DFT results

r2SCAN run on ScCuSnS3 (Ama2, #40) (remark: doubtful: it includes the strain energy of another functional's geometry) finished: ΔHf = -1.13 eV atom⁻¹
r2SCAN+SOC run on SnSi4C (Cm) finished: cell volume per atom = 18.7 Å³ per atom
LDA run on Ag2HgGeSe2Te2 (Fmm2, #42) finished: ΔHf = -0.08 eV atom⁻¹
LDA run on argutite (germanium dioxide), +4.5% shear strain between [001] and [110] finished: calculated energy band gap = 1.86 eV; vs lab value: unstrained GeO2 (rutile, P42/mnm): band gap = 4.68 eV (10 K, optical absorption)